Calculated properties

| formula | symmetry | functional | calculated bandgap [eV] | experiment |
|---|---|---|---|---|
| tetragonal CdAg2SiS4 | I-42m | hybrid DFT (HSE06) | 2.10 | CdAg2SiS4 (Pmn21): band gap = 2.56 eV (powder, diffuse reflectance) |